Calculated properties

[PBEsol] ScVC2 (R-3m), +0.75% biaxial strain in the (0001) plane: DOS near EF (about ±0.2 eV) = 0.225 states/eV per atom, mean magnitude of the group velocity on the Fermi surface = 3.934 10⁵ m/s
[PBEsol] w-boron nitride (No. 186), uniaxial strain ∥ [0001]: +3%, transverse dimensions constant: calculated smallest valence-to-conduction band gap at the same k-point = 7.521 eV [experiment: BN (hexagonal (layered), P63/mmc): smallest direct gap 6.42 eV (film, 300 K, photocurrent excitation spectroscopy)]